Simulation summary

DFT (r2SCAN) predicts that monoclinic Ta₃VN₄O₄ (Cm) (+1.5% [010] uniaxial strain) has a cell volume per atom of 13.1 Å^3/atom.
DFT-PBE predicts that tetragonal Fe₂Co₃Pt₃ (P-4m2) (-1.6% biaxial strain parallel to (001)) has a cell volume per atom of 12.9 Å^3/atom.
DFT-PBE predicts that tetragonal CdZn₃Se₂Te₂ (P-4m2) has a cell volume per atom of 28.0 Å^3/atom.
AM05 predicts that trigonal MgZnPI (P3m1) (-0.8% biaxial strain parallel to (0001)) has a cell volume per atom of 27.8 Å^3/atom.
DFT (LDA) gives ZrSiN2 (Pmmn) a cell volume per atom of 9.7 Å^3/atom.
rigid-ion Morse (force field) gives monoclinic GeSi₂O₆ (C2) (+1% biaxial strain parallel to (001)) a cell volume per atom of 14.0 Å^3/atom.
MACE-MPA-0 (machine-learned potential) gives Hf2CoPtSi4 (Pm) (+1.5% biaxial strain in the (001) plane) (remark: doubtful: it relaxed to a cell whose proportions differ from the given one's by over 8%) a cell volume per atom of 15.9 Å^3/atom.
DFT-PBE gives orthorhombic PtNiGe₂ (Pmc2₁) (-3% [001] uniaxial strain) a cell volume per atom of 15.4 Å^3/atom.
DFT-PBEsol predicts that rhombohedral Ga₄NP₂As (R3m) has a cell volume per atom of 18.5 Å^3/atom.
In the lab, ZrOs (Pm-3m) shows a volume of 17.37 Å³/atom (diffraction). DFT-PBEsol gives CsCl-type ZrOs a cell volume per atom of 17.1 Å^3/atom.
AM05 predicts that trigonal InGaN₂ (P3m1) (+1.2% [0001] uniaxial strain) has a cell volume per atom of 13.5 Å^3/atom.
MACE-MPA-0 (machine-learned potential) gives rhombohedral ScInGa₂O₆ (R3) (R3 chemical order, 50% hetero-pairs) a cell volume per atom of 11.3 Å^3/atom.
SevenNet-l3i5 (machine-learned potential) gives trigonal ZrSi₇C₈ (P3m1) a cell volume per atom of 11.2 Å^3/atom.
PET-MAD-S 1.6 (machine-learned potential) gives monoclinic W₂NbMoGe₂Si₆ (Pm) (+2% biaxial strain parallel to (001)) a cell volume per atom of 14.5 Å^3/atom.
Experiment gives unstrained Ag2SO4 (Fddd) a volume of 13.40 Å³/atom (diffraction). DFT-PBEsol gives orthorhombic Ag₂SO₄ (-2% biaxial strain parallel to (100)) a cell volume per atom of 13.4 Å^3/atom.
In experiments on YNi5 (P6/mmm), the volume is 13.58 Å³/atom (diffraction). SevenNet-l3i5 (machine-learned potential) predicts that YNi5 (P6/mmm) has a cell volume per atom of 13.6 Å^3/atom.